Relaxed structures from a DFT study of interstitial Pt in CaF2 (Fm-3m)

They can include metastable forms and reference structures, such as a clean host or a free molecule. Learned potentials proposed many of the starting structures, and made any amorphous part.

A periodic cell (Ca20F40Pt, charge +4), relaxed in r2SCAN with forces of up to 0.13 eV/Å left:
61
Lattice="-2.7192 5.4383 8.1575 8.1575 5.4383 2.7192 -8.1575 5.4383 -2.7192" pbc="T T T"
F -6.651 6.74 -1.5
Ca -5.333 5.411 -0.064
Ca -2.704 2.722 -0.005
Ca -2.703 8.164 -0.003
Ca -0.041 5.365 0.108
F -6.747 6.576 1.227
F -4.045 4.061 1.315
F -4.005 6.751 1.301
F 1.32 6.798 1.296
F -4.179 9.521 1.286
F 1.43 4.085 1.417
F -1.379 6.747 1.364
F -1.416 9.478 1.368
F -1.325 4.009 1.511
F -6.924 9.081 1.476
F 1.247 9.584 1.494
Ca 0.155 2.554 2.38
Ca 2.794 5.516 2.606
Ca -5.109 8.06 2.634
Ca -2.808 10.794 2.628
Ca -2.743 5.439 2.66
Ca -0.079 8.081 2.698
Pt -8.14 8.154 2.715
Ca 8.085 5.478 2.778
F -7.089 9.349 3.879
F 4.095 6.779 4.004
F 1.421 9.223 4.032
F -1.445 9.535 4.038
F 1.334 6.553 4.05
F -4.125 6.775 4.109
F -1.467 6.773 4.091
F -4.216 9.533 4.076
F -3.902 12.232 4.083
F 6.756 6.745 4.176
F -9.546 9.733 4.199
F -1.036 12.401 4.272
F -1.156 3.951 4.439
Ca 0.15 10.482 5.277
Ca 2.828 8.091 5.398
Ca -2.792 8.228 5.478
Ca -5.312 10.969 5.527
Ca -3.008 13.71 5.527
Ca -0.115 5.831 5.591
F 1.196 12.36 6.426
F -6.726 9.578 6.692
F -1.196 12.666 6.674
F -4.082 6.826 6.835
F 1.478 6.78 6.831
F -1.387 7.084 6.84
F 1.5 9.544 6.781
F 4.161 9.548 6.765
F -1.302 9.757 6.818
F -6.706 12.284 6.784
F -4.062 9.543 6.868
F -3.943 12.243 6.87
Ca 0.11 8.239 8.172
Ca 2.772 10.885 8.209
Ca -0.127 13.768 8.489
F 1.354 12.315 9.359
F 1.409 9.575 9.505
F 4.032 9.578 9.573

A periodic cell (Ca20F40Pt, charge +2), relaxed in r2SCAN with forces of up to 0.15 eV/Å left:
61
Lattice="-2.7192 5.4383 8.1575 8.1575 5.4383 2.7192 -8.1575 5.4383 -2.7192" pbc="T T T"
F -6.734 6.775 -1.45
Ca -5.388 5.393 -0.058
Ca -2.72 2.718 -0.004
Ca -2.72 8.157 -0.003
Ca -0.049 5.395 0.051
F -6.678 6.705 1.226
F -4.056 4.073 1.324
F 1.42 4.1 1.265
F -4.018 6.765 1.309
F -4.016 9.546 1.31
F -1.372 6.79 1.37
F 1.299 6.774 1.45
F -1.371 9.523 1.371
F 1.296 9.539 1.445
F -1.35 4.054 1.472
Ca 0.196 2.718 2.522
Ca -5.258 8.155 2.536
Ca -2.751 5.456 2.678
Ca 2.769 5.479 2.662
Pt -8.158 8.157 2.716
Ca -0.051 8.154 2.719
Ca -2.75 10.856 2.678
Ca 8.108 5.483 2.772
F -7.027 9.411 3.842
F 1.49 4.148 3.935
F 4.102 6.8 4.043
F -4.196 6.794 4.053
F -1.448 6.782 4.066
F 1.373 6.847 4.093
F 1.378 9.45 4.087
F -4.195 9.52 4.053
F -1.445 9.53 4.063
F -3.961 12.232 4.099
F 6.807 6.821 4.193
F -9.637 9.609 4.207
F -1.126 3.972 4.302
F -1.133 12.339 4.311
Ca -0.006 5.721 5.441
Ca -2.801 8.159 5.448
Ca 2.804 8.154 5.422
Ca 0.008 10.591 5.428
Ca -5.407 10.896 5.473
Ca -2.902 13.597 5.618
F 1.123 12.341 6.569
F -6.807 9.493 6.678
F -4.1 6.802 6.827
F 1.447 6.783 6.807
F -1.376 6.864 6.783
F -4.101 9.512 6.827
F -1.373 9.467 6.777
F 1.45 9.53 6.805
F 4.196 9.52 6.818
F -6.787 12.228 6.781
F -4.144 12.204 6.842
F -1.493 12.168 6.937
Ca 0.053 8.159 8.15
Ca 2.753 10.856 8.193
Ca -0.197 13.596 8.351
F 1.35 12.259 9.397
F 1.373 9.524 9.5
F 4.018 9.548 9.564

A periodic cell (Ca20F40Pt), relaxed in r2SCAN with forces of up to 0.14 eV/Å left:
61
Lattice="-2.7192 5.4383 8.1575 8.1575 5.4383 2.7192 -8.1575 5.4383 -2.7192" pbc="T T T"
F -6.796 6.798 -1.39
Ca -2.718 2.718 -0.001
Ca -5.411 5.408 -0.033
Ca -0.028 5.413 0.019
Ca -2.721 8.159 -0.002
F -1.373 4.071 1.337
F 1.364 4.083 1.33
F -6.711 6.704 1.265
F -4.061 6.801 1.337
F -4.055 9.511 1.346
F -4.078 4.075 1.355
F -1.359 6.801 1.353
F 1.355 6.793 1.386
F 4.091 6.804 1.374
F -1.359 9.517 1.361
F 1.356 9.516 1.387
Ca 0.013 2.726 2.643
Ca -2.741 5.462 2.688
Ca 2.748 5.461 2.699
Ca 8.13 5.464 2.746
Ca -5.365 8.15 2.708
Pt -8.167 8.156 2.715
Ca -0.005 8.16 2.712
Ca -2.737 10.858 2.7
F -1.443 4.163 3.987
F 1.447 4.161 3.994
F -1.424 12.177 4.015
F -4.052 6.795 4.076
F -1.359 6.827 4.068
F 1.363 6.821 4.078
F 4.084 6.8 4.08
F 6.785 6.808 4.07
F -4.061 9.515 4.074
F -1.357 9.505 4.074
F 1.367 9.488 4.084
F -6.737 9.576 4.13
F -4.097 12.234 4.079
F -9.604 9.605 4.171
Ca -0.008 5.518 5.428
Ca -2.725 8.16 5.437
Ca 2.727 8.151 5.43
Ca 0.01 10.796 5.441
Ca -5.423 10.888 5.447
Ca -2.796 13.603 5.443
F -4.078 6.802 6.798
F -1.366 6.823 6.79
F 1.357 6.814 6.798
F -6.783 9.503 6.8
F -4.082 9.515 6.791
F -1.362 9.49 6.793
F 1.362 9.49 6.804
F 4.054 9.518 6.794
F -6.797 12.232 6.791
F -4.103 12.24 6.805
F -1.443 12.146 6.88
F 1.451 12.158 6.879
Ca 0.005 8.154 8.16
Ca 2.745 10.854 8.184
Ca -0.017 13.589 8.228
F 1.357 9.515 9.515
F 4.059 9.511 9.533

A periodic cell (Ca20F40Pt, charge -2), relaxed in r2SCAN:
61
Lattice="-2.7192 5.4383 8.1575 8.1575 5.4383 2.7192 -8.1575 5.4383 -2.7192" pbc="T T T"
F -6.8 6.809 -1.408
F -4.029 4.06 -1.342
Ca -5.391 5.374 -0.079
Ca -2.721 2.718 -0.004
Ca -2.72 8.156 -0.004
Ca -0.049 5.372 0.075
F -6.619 6.61 1.161
F -1.412 4.059 1.333
F 1.357 4.067 1.311
F -4.055 6.814 1.305
F -4.056 9.498 1.304
F -4.092 4.068 1.353
F -1.363 6.807 1.368
F 1.36 6.809 1.407
F 4.128 6.813 1.378
F -1.363 9.506 1.368
F 1.36 9.506 1.407
Ca 2.765 5.501 2.641
Ca -2.794 5.502 2.668
Pt -8.164 8.155 2.719
Ca -5.504 8.156 2.711
Ca 0.018 8.158 2.741
Ca -2.796 10.811 2.668
Ca -0.007 2.718 2.782
Ca 8.109 5.502 2.793
F -1.552 4.269 3.896
F 1.538 4.264 3.882
F -1.557 12.052 3.89
F 6.745 6.814 4.049
F -4.025 6.807 4.075
F -1.341 6.838 4.063
F 1.374 6.836 4.091
F 4.066 6.808 4.072
F -4.03 9.504 4.076
F -1.345 9.481 4.062
F 1.372 9.478 4.093
F -4.127 12.246 4.077
F -6.597 9.709 4.247
F -9.693 9.7 4.281
Ca 0.002 5.398 5.436
Ca -2.694 8.156 5.418
Ca 0 10.913 5.436
Ca -2.659 13.594 5.441
Ca 2.694 8.157 5.454
Ca -5.362 10.939 5.482
F -4.068 6.807 6.797
F -1.374 6.832 6.781
F 1.345 6.839 6.81
F -4.067 9.507 6.797
F -1.373 9.475 6.781
F 1.345 9.481 6.81
F 4.033 9.505 6.796
F -6.795 12.244 6.782
F -4.101 12.254 6.845
F -1.532 12.042 6.998
F 1.57 12.055 6.967
Ca -0.019 8.156 8.131
Ca 0.005 13.595 8.092
Ca 2.795 10.811 8.201
F 1.361 9.506 9.502
F 4.055 9.498 9.564

A periodic cell (Ca20F40Pt, charge -1, atomic moments summing to 0.8 μB), relaxed in r2SCAN with forces of up to 0.14 eV/Å left:
61
Lattice="-2.7192 5.4383 8.1575 8.1575 5.4383 2.7192 -8.1575 5.4383 -2.7192" pbc="T T T"
F -6.801 6.805 -1.396
F -4.049 4.061 -1.347
Ca -5.397 5.391 -0.051
Ca -2.719 2.718 -0.002
Ca -0.042 5.391 0.044
Ca -2.719 8.157 -0.005
F -6.666 6.656 1.211
F -1.389 4.062 1.339
F 1.356 4.072 1.323
F -4.062 6.815 1.326
F -4.06 9.499 1.327
F -4.083 4.072 1.359
F -1.357 6.805 1.36
F 1.362 6.803 1.392
F 4.108 6.813 1.375
F -1.356 9.509 1.361
F 1.363 9.51 1.393
Ca -0.004 2.72 2.715
Ca -2.767 5.487 2.673
Ca 2.761 5.483 2.671
Pt -8.163 8.156 2.717
Ca -5.438 8.156 2.712
Ca 0.006 8.158 2.73
Ca -2.766 10.828 2.675
Ca 8.116 5.485 2.765
F -1.506 4.221 3.94
F 1.495 4.214 3.932
F -1.505 12.099 3.945
F -4.043 6.803 4.074
F -1.35 6.828 4.067
F 1.366 6.824 4.084
F 4.075 6.804 4.08
F 6.769 6.813 4.06
F -4.045 9.509 4.074
F -1.35 9.49 4.068
F 1.368 9.486 4.086
F -4.112 12.241 4.078
F -9.649 9.656 4.226
F -6.656 9.653 4.205
Ca -0.002 5.462 5.434
Ca -2.703 8.158 5.43
Ca 2.706 8.155 5.441
Ca 0.001 10.85 5.436
Ca -2.722 13.596 5.438
Ca -5.391 10.922 5.475
F -4.073 6.805 6.792
F -1.367 6.826 6.786
F 1.351 6.825 6.802
F -4.074 9.509 6.791
F -1.365 9.487 6.787
F 1.352 9.488 6.803
F 4.045 9.51 6.797
F -6.801 12.241 6.789
F -4.096 12.253 6.823
F -1.493 12.095 6.941
F 1.508 12.098 6.931
Ca -0.005 8.156 8.141
Ca 2.768 10.828 8.197
Ca 0.001 13.594 8.158
F 1.356 9.51 9.509
F 4.063 9.499 9.543

A periodic cell (Ca20F40Pt, charge +1, atomic moments summing to 1 μB), relaxed in r2SCAN with forces of up to 0.15 eV/Å left:
61
Lattice="-2.7192 5.4383 8.1575 8.1575 5.4383 2.7192 -8.1575 5.4383 -2.7192" pbc="T T T"
F -6.766 6.788 -1.428
Ca -2.719 2.718 -0.004
Ca -5.392 5.4 -0.042
Ca -0.047 5.401 0.036
Ca -2.72 8.156 -0.003
F -6.677 6.701 1.239
F -4.062 4.074 1.343
F 1.39 4.088 1.289
F -4.014 6.774 1.338
F -4.013 9.54 1.338
F -1.361 4.057 1.405
F -1.362 6.791 1.365
F 1.328 6.787 1.424
F -1.361 9.523 1.365
F 1.327 9.527 1.421
Ca 0.114 2.718 2.582
Ca -5.296 8.157 2.615
Ca -2.718 5.428 2.712
Ca 2.765 5.475 2.678
Pt -8.158 8.157 2.716
Ca -0.031 8.156 2.722
Ca -2.718 10.886 2.712
Ca 8.111 5.475 2.755
F 1.485 4.165 3.954
F -6.878 9.496 3.994
F -4.119 6.79 4.062
F -1.407 6.801 4.066
F 1.371 6.839 4.09
F 4.096 6.801 4.062
F 6.796 6.818 4.124
F -4.117 9.523 4.062
F -1.405 9.511 4.064
F 1.373 9.468 4.087
F -4.039 12.229 4.09
F -1.277 4.057 4.155
F -9.638 9.613 4.194
F -1.28 12.255 4.158
Ca -0.002 5.624 5.439
Ca -2.768 8.158 5.44
Ca 2.768 8.155 5.43
Ca 0.003 10.689 5.432
Ca -5.439 10.865 5.44
Ca -2.859 13.595 5.538
F -6.797 9.496 6.747
F 1.277 12.255 6.716
F -4.094 6.801 6.809
F -1.373 6.846 6.783
F 1.406 6.802 6.807
F -4.094 9.512 6.809
F -1.372 9.475 6.781
F 1.407 9.511 6.804
F 4.12 9.523 6.809
F -6.796 12.228 6.786
F -4.145 12.213 6.813
F -1.486 12.149 6.918
Ca 0.031 8.158 8.148
Ca 2.719 10.886 8.16
Ca -0.114 13.595 8.289
F 1.362 9.524 9.506
F 4.014 9.539 9.533
F 1.361 12.256 9.466

A periodic cell (Ca20F40Pt, charge +3, atomic moments summing to 1 μB), relaxed in r2SCAN with forces of up to 0.11 eV/Å left:
61
Lattice="-2.7192 5.4383 8.1575 8.1575 5.4383 2.7192 -8.1575 5.4383 -2.7192" pbc="T T T"
F -6.706 6.757 -1.436
Ca -2.703 2.722 -0.004
Ca -5.343 5.402 -0.04
Ca -2.702 8.161 -0.004
Ca -0.021 5.41 0.062
F -4.039 4.045 1.33
F -6.687 6.635 1.293
F -3.98 6.735 1.319
F 1.34 6.79 1.318
F -4.17 9.485 1.32
F -1.325 4.037 1.4
F 1.412 4.091 1.397
F -1.35 6.766 1.36
F -1.402 9.496 1.361
F 1.303 9.563 1.432
F -6.952 9.19 1.478
Ca 0.093 2.629 2.427
Ca -2.796 10.801 2.649
Ca -2.696 5.421 2.695
Ca 2.773 5.473 2.652
Ca -5.165 8.003 2.673
Ca -0.049 8.131 2.692
Pt -8.141 8.16 2.717
Ca 8.096 5.479 2.754
F -7.059 9.332 3.93
F 4.089 6.761 4.033
F 1.422 9.324 4.033
F 1.342 6.632 4.05
F -4.039 6.768 4.121
F -1.419 6.876 4.077
F -4.196 9.518 4.071
F -1.403 9.599 4.06
F -9.594 9.686 4.14
F -3.928 12.239 4.079
F -1.318 4.097 4.204
F 6.758 6.757 4.158
F -1.065 12.426 4.223
Ca 2.791 8.088 5.399
Ca 0.164 10.569 5.361
Ca -0.132 5.75 5.511
Ca -2.759 8.231 5.472
Ca -5.326 10.957 5.501
Ca -2.96 13.755 5.478
F -6.724 9.563 6.713
F 1.351 12.223 6.667
F -1.172 12.57 6.674
F 1.437 6.72 6.811
F -4.085 6.837 6.821
F -1.389 6.996 6.839
F 1.451 9.443 6.795
F -4.056 9.559 6.837
F 4.071 9.552 6.75
F -1.311 9.687 6.822
F -6.721 12.262 6.788
F -3.953 12.273 6.831
Ca 0.082 8.189 8.18
Ca 2.727 10.9 8.175
Ca -0.061 13.69 8.445
F 1.381 9.555 9.51
F 1.358 12.283 9.471
F 4.013 9.586 9.55

A periodic cell (Ca20F40Pt, charge +4), relaxed in r2SCAN with forces of up to 0.32 eV/Å left:
61
Lattice="-2.7192 5.4383 8.1575 8.1575 5.4383 2.7192 -8.1575 5.4383 -2.7192" pbc="T T T"
F -6.777 6.631 -1.273
F -4.011 6.752 -1.316
Ca -5.322 5.276 -0.168
Ca -2.726 2.584 0.01
Ca -2.73 8.103 0.019
Ca -0.128 5.278 0.193
F 1.383 9.386 1.096
F -4.066 4 1.265
F 1.327 6.636 1.297
F -4.235 6.666 1.342
F -1.442 6.751 1.344
F -1.424 9.489 1.32
F 4.127 4.05 1.432
F -4.232 9.385 1.415
F -1.446 3.946 1.464
F 4.149 6.617 1.459
F 1.326 3.948 1.636
F -7.114 7.619 1.699
Ca -0.148 2.439 2.443
Ca -0.048 8.209 2.542
Ca -2.793 5.404 2.641
Pt -8.188 8.927 2.713
Ca -2.772 10.739 2.715
Ca 2.748 5.408 2.775
Ca -5.144 7.949 2.883
F -1.458 6.746 3.924
F 1.452 7.149 3.908
F 1.334 9.809 3.941
F 6.712 6.616 4.004
F -4.166 12.095 4.003
F -1.39 3.681 4.054
F 4.076 6.703 4.119
F -6.822 9.153 4.089
F -1.378 12.043 4.076
F -4.005 6.656 4.182
F -1.334 9.324 4.175
F -4.132 9.466 4.163
F 1.01 4.751 4.416
Ca -3.038 13.389 5.311
Ca 2.829 8.193 5.377
Ca -0.004 6.569 5.454
Ca -2.843 8.188 5.522
Ca -0.008 10.735 5.451
Ca -5.377 10.842 5.546
F -1.097 4.75 6.415
F -1.061 13.053 6.479
F 1.326 9.334 6.732
F -6.724 9.383 6.708
F 4.111 9.468 6.745
F -4.087 6.701 6.784
F -3.943 12.102 6.848
F 1.369 12.059 6.824
F -4.101 9.438 6.915
F 1.452 6.753 6.982
F -1.462 7.15 6.999
F -1.342 9.812 6.967
Ca 2.753 10.741 8.191
Ca 0.038 8.212 8.36
Ca 0.137 13.315 8.445
F 4.2 9.382 9.495
Ca 5.394 10.841 10.844

A periodic cell (Ca20F40Pt, charge +1, atomic moments summing to 1 μB), relaxed in r2SCAN with forces of up to 0.16 eV/Å left:
61
Lattice="-2.7192 5.4383 8.1575 8.1575 5.4383 2.7192 -8.1575 5.4383 -2.7192" pbc="T T T"
F -4.082 4.114 -1.357
F -4.1 6.794 -1.364
F -6.702 6.942 -1.244
Ca 0.009 0.829 0.02
Ca -2.796 2.814 0.008
Ca 0.003 5.47 0.003
Ca -2.835 8.09 0.003
Ca -5.432 5.467 0.062
F -4.107 9.527 1.349
F -4.089 4.117 1.372
F -1.352 4.106 1.357
F 1.358 4.109 1.357
F 4.084 4.119 1.365
F -6.808 6.833 1.388
F -4.101 6.801 1.382
F -1.371 6.805 1.376
F 1.382 6.808 1.373
F -1.505 9.424 1.486
F 1.483 9.435 1.491
Ca -2.71 5.455 2.727
Ca 2.73 5.458 2.715
Ca -5.436 8.185 2.721
Ca -2.779 10.906 2.725
Ca 0.012 2.821 2.807
Ca 0.009 8.096 2.829
F -9.351 9.398 3.934
F -1.36 4.12 4.083
F 1.376 4.123 4.098
F -4.062 6.833 4.056
F -1.357 6.796 4.106
F 1.382 6.804 4.102
F 4.058 6.83 4.065
F -6.76 9.526 4.093
F -1.354 9.548 4.073
F 1.351 9.53 4.103
F -4.084 9.552 4.068
F -4.1 12.237 4.054
F -1.348 12.23 4.053
F 6.697 6.935 4.172
Ca -2.715 13.523 5.315
Ca 0.068 5.471 5.44
Ca -2.721 8.246 5.363
Ca 2.722 8.184 5.436
Ca -5.445 10.887 5.446
Ca -0.002 10.891 5.427
F -4.152 6.91 6.701
F -1.252 6.919 6.722
F 1.39 6.833 6.813
F -4.07 9.529 6.802
F -1.358 9.536 6.804
F 4.096 9.528 6.764
F 1.379 9.558 6.783
F -4.088 12.223 6.785
F -1.34 12.229 6.785
F 1.388 12.237 6.781
Ca 2.724 10.903 8.1
Pt -2.72 14.575 8.136
Ca 0.089 8.254 8.151
Ca 0.121 13.534 8.157
F 3.937 9.381 9.354
F 1.393 12.235 9.521

A periodic cell (Ca20F40Pt, charge +1, atomic moments summing to 1 μB), relaxed in r2SCAN:
61
Lattice="-2.7192 5.4383 8.1575 8.1575 5.4383 2.7192 -8.1575 5.4383 -2.7192" pbc="T T T"
F -6.781 6.789 -1.395
Ca -2.719 2.719 -0.004
Ca -5.404 5.409 -0.035
Ca -0.02 5.434 0.005
Ca -2.72 8.158 -0.004
F -4.072 4.067 1.336
F -1.366 4.08 1.33
F 1.385 4.096 1.307
F -6.707 6.727 1.287
F -4.04 6.777 1.319
F -1.357 6.803 1.347
F 4.075 4.073 1.367
F 1.333 6.78 1.407
F 4.085 6.794 1.384
F -4.059 9.515 1.359
F -1.371 9.527 1.367
F 1.342 9.525 1.388
Ca 0.045 2.749 2.551
Ca 2.738 5.443 2.711
Ca -2.73 5.455 2.683
Ca 8.123 5.466 2.747
Ca -5.288 8.1 2.68
Pt -8.158 8.156 2.716
Ca -0.024 8.171 2.714
Ca -2.731 10.871 2.709
F 1.391 4.097 4.008
F -1.394 4.18 4.019
F -6.892 9.415 3.992
F -4.061 6.785 4.089
F 1.358 6.81 4.072
F 4.087 6.787 4.079
F 6.781 6.805 4.123
F -1.396 6.878 4.057
F -4.121 9.522 4.072
F 1.38 9.475 4.072
F -9.608 9.584 4.146
F -1.383 9.572 4.08
F -4.035 12.231 4.081
F -1.264 12.334 4.161
Ca -0.058 5.61 5.405
Ca 2.745 8.136 5.421
Ca -2.744 8.179 5.449
Ca -5.427 10.88 5.443
Ca 0.058 10.702 5.466
Ca -2.868 13.65 5.472
F -6.783 9.508 6.748
F 1.384 6.74 6.79
F -4.086 6.81 6.815
F -1.379 6.839 6.799
F 1.397 9.436 6.814
F -4.085 9.528 6.793
F -1.359 9.504 6.8
F 4.064 9.529 6.781
F -6.787 12.224 6.784
F -4.099 12.237 6.794
F 1.395 12.13 6.85
F -1.392 12.215 6.863
Ca 0.024 8.144 8.158
Ca 2.733 10.859 8.187
Ca -0.045 13.563 8.319
F 4.04 9.536 9.55

A periodic cell (Ca20F40Pt), relaxed in r2SCAN with forces of up to 0.25 eV/Å left:
61
Lattice="-2.7192 5.4383 8.1575 8.1575 5.4383 2.7192 -8.1575 5.4383 -2.7192" pbc="T T T"
F -6.849 6.835 -1.357
F -4.262 7.019 -1.219
Ca -2.73 2.718 -0.014
Ca -5.493 5.468 0.019
Ca 0.012 5.515 0.01
Ca -2.734 8.255 0.045
Ca 0.004 10.852 0.026
F -4.135 9.609 1.214
F -4.068 4.095 1.298
F -1.36 6.828 1.307
F 1.405 6.846 1.306
F 1.337 9.534 1.339
F -1.313 4.046 1.413
F 1.341 4.15 1.373
F -6.847 6.782 1.368
F -4.085 6.799 1.376
F -1.362 9.543 1.393
Ca -2.704 5.376 2.646
Ca -0.016 2.706 2.718
Ca 2.729 5.493 2.668
Ca -5.456 8.111 2.671
Ca 0.054 8.157 2.662
Ca -2.718 10.935 2.669
F -3.555 9.012 3.451
F -1.162 6.586 3.903
F 1.379 4.034 4.032
F 1.412 6.79 4.044
F 4.089 6.844 4.041
F -9.513 9.452 4.042
F -6.75 9.611 4.024
F -4.191 12.227 4
F -1.371 4.005 4.093
F -3.951 6.622 4.097
F 6.784 6.803 4.064
F -1.163 9.366 4.147
F 1.4 9.53 4.052
F -1.393 12.186 4.065
Pt -4.047 9.525 5.321
Ca 0.074 5.336 5.37
Ca -2.308 7.726 5.382
Ca 2.712 8.209 5.383
Ca -0.034 10.856 5.445
Ca -2.758 13.572 5.412
Ca -5.823 11.298 5.482
F 1.23 7.002 6.693
F -6.949 9.655 6.737
F -3.959 6.849 6.839
F -1.433 9.433 6.838
F 4.069 9.463 6.768
F 1.345 9.599 6.786
F -1.372 12.212 6.778
F 1.376 12.283 6.777
F -4.196 12.425 6.758
F -1.202 6.594 6.894
F -4.487 9.969 7.22
Ca 2.758 10.922 8.139
Ca 0.034 13.642 8.111
Ca -0.062 8.277 8.191
F 1.368 9.612 9.447
F 4.084 9.597 9.518
F 1.397 12.305 9.481

A periodic cell (Ca20F40Pt, charge -1, atomic moments summing to 0.8 μB), relaxed in r2SCAN with forces of up to 0.20 eV/Å left:
61
Lattice="-2.7192 5.4383 8.1575 8.1575 5.4383 2.7192 -8.1575 5.4383 -2.7192" pbc="T T T"
F -4.011 4.184 -1.215
Ca -5.462 5.755 -0.183
Ca -2.757 2.68 0.039
Ca -2.732 8.189 -0.047
F 1.5 9.809 1.07
F -1.214 4.025 1.179
F -6.886 6.877 1.247
F -4.066 6.858 1.244
F 1.221 6.898 1.247
F 1.256 1.536 1.269
F 1.386 4.157 1.329
F -1.531 6.634 1.29
F -1.366 9.469 1.346
F 4.051 4.123 1.397
F 4.009 6.833 1.403
F -4.096 9.448 1.359
Ca -0.098 2.768 2.683
Ca 2.65 5.435 2.742
Ca -0.346 7.931 2.659
Ca -5.489 8.09 2.696
Ca -2.733 10.819 2.72
Ca -2.941 5.416 2.766
Pt 1.862 9.001 3.683
F 1.001 6.495 3.847
F -1.399 4.072 4.025
F -9.55 9.486 4.013
F -4.134 9.479 4.043
F 1.335 4 4.11
F -1.585 6.718 4.116
F 6.728 6.728 4.069
F -4.173 6.842 4.119
F -6.83 9.493 4.129
F -1.416 9.46 4.074
F -1.337 12.185 4.062
F 3.924 6.596 4.199
F -3.963 12.105 4.232
F 4.7 8.89 4.692
F 2.71 10.54 5.114
Ca -0.058 5.378 5.438
Ca -2.773 8.165 5.444
Ca -5.449 10.826 5.442
Ca 0.138 10.815 5.37
Ca -2.634 13.537 5.477
Ca 2.925 8.128 5.85
F -6.766 12.352 6.643
F 1.358 6.728 6.745
F -4.089 9.517 6.738
F -1.364 9.516 6.736
F -4.129 6.826 6.797
F -1.379 6.796 6.77
F -1.298 12.19 6.757
F -4.076 12.255 6.809
F 1.301 12.254 6.83
F 1.328 9.482 6.939
F 4.13 9.543 7.136
Ca -2.772 5.478 8.11
Ca -0.061 8.204 8.107
Ca -2.711 10.876 8.087
Ca 2.652 10.92 8.194
Ca -0.03 13.626 8.197
F 4.054 9.543 9.601

A periodic cell (Ca20F40Pt, charge -1, atomic moments summing to 0.8 μB), relaxed in r2SCAN with forces of up to 0.18 eV/Å left:
61
Lattice="-2.7192 5.4383 8.1575 8.1575 5.4383 2.7192 -8.1575 5.4383 -2.7192" pbc="T T T"
F -4.087 6.79 -1.352
F -6.768 6.868 -1.366
Ca -2.678 8.24 -0.183
Ca 0.05 0.096 0.026
Ca -2.694 2.785 -0.01
Ca -5.411 5.49 -0.021
F -3.915 4.304 1.139
F -1.234 6.957 1.213
F -1.265 4.16 1.34
F -6.775 6.803 1.337
F 1.416 6.846 1.342
F -4.025 6.97 1.272
F -4.016 9.602 1.317
F 1.406 9.575 1.334
F 1.4 4.099 1.353
F 4.027 4.184 1.385
F -1.315 9.595 1.368
Ca -2.565 5.726 2.52
Ca 0.022 2.756 2.725
Ca 2.731 5.473 2.709
Ca -5.382 8.202 2.698
Ca 0.032 8.24 2.655
Ca -2.689 10.906 2.675
F -4.223 11.966 3.86
F -1.191 4.129 4.041
F 1.249 6.715 3.978
F -4.036 6.889 4.038
F -1.32 6.898 4.028
F 4.027 6.903 3.982
F -6.749 9.528 4.036
F 1.414 9.498 4.018
F 1.442 4.072 4.058
F 6.812 6.874 4.084
F -9.437 9.51 4.113
F -4.018 9.482 4.066
F -1.312 9.569 4.058
F -1.369 12.269 4.113
Ca -0.034 5.407 5.415
Ca 2.471 7.953 5.391
Ca -2.71 8.177 5.423
Ca -5.424 10.931 5.425
Ca 0.033 10.902 5.384
Ca -2.605 13.508 5.653
Pt 4.242 9.354 6.559
F -6.781 9.548 6.726
F 1.195 9.564 6.718
F 1.204 6.707 6.78
F -4.076 6.839 6.797
F -1.373 6.807 6.768
F -4.071 9.527 6.781
F -1.379 9.501 6.781
F -3.965 12.129 6.825
F 1.418 12.269 6.768
F -1.219 12.182 6.857
F 2.902 8.309 8.048
Ca 0.077 8.189 8.148
Ca -2.632 10.852 8.144
Ca 2.71 10.89 8.168
Ca 0.088 13.622 8.153
F 1.393 12.285 9.498
F 4.234 9.617 9.656

A periodic cell (Ca20F40Pt, charge -2), relaxed in r2SCAN with forces of up to 0.13 eV/Å left:
61
Lattice="-2.7192 5.4383 8.1575 8.1575 5.4383 2.7192 -8.1575 5.4383 -2.7192" pbc="T T T"
F -4.129 4.103 -1.352
Ca -2.796 2.698 -0.017
Ca -5.556 5.574 -0.02
Ca -2.799 8.149 0.034
F -5.693 7.943 0.168
F 1.154 1.461 1.084
F 1.514 4.452 1.144
F -1.367 4.08 1.225
F -4.085 4.089 1.333
F -1.294 6.738 1.319
F 1.357 9.622 1.345
F -4.023 6.705 1.434
F -1.359 9.409 1.356
F -4.009 9.586 1.396
F 1.507 6.986 1.509
Ca 0.27 3.209 2.484
Ca -5.525 8.147 2.556
Ca -2.696 5.397 2.707
Ca 2.818 5.49 2.718
Ca 0.038 8.171 2.714
Ca -2.661 10.799 2.831
Pt -0.27 12.043 3.769
F 6.542 6.626 3.86
F -1.329 4.107 4.014
F -4.09 6.743 4.03
F -1.381 6.725 4.027
F -9.517 9.429 4.046
F -4.179 9.381 3.972
F -4.1 12.277 3.96
F 1.39 4.349 4.12
F 1.308 6.896 4.149
F 3.985 6.857 4.053
F -1.323 9.252 4.107
F -6.79 9.485 4.06
F 1.421 9.574 4.171
Ca -2.784 8.126 5.394
Ca 2.72 8.17 5.428
Ca -5.334 10.855 5.363
Ca -2.575 13.389 5.387
Ca -0.038 5.443 5.459
F -2.619 10.927 5.453
Ca -0.178 10.58 5.794
F -1.398 6.68 6.706
F -4.083 6.765 6.711
F 1.407 12.139 6.734
F 1.357 6.757 6.824
F -4.226 9.408 6.77
F 4.134 9.475 6.781
F -6.759 12.12 6.756
F -4.2 12.321 6.816
F 1.39 9.394 6.912
F -1.463 9.185 6.973
F -1.282 12.235 7.067
Ca -2.838 10.87 7.923
Ca 2.785 10.831 8.124
Ca 0.056 13.643 8.171
Ca 0.057 8.079 8.289
F 1.422 12.226 9.448
F 1.446 9.536 9.525
F 4.101 9.464 9.472
Ca 5.353 10.827 10.833
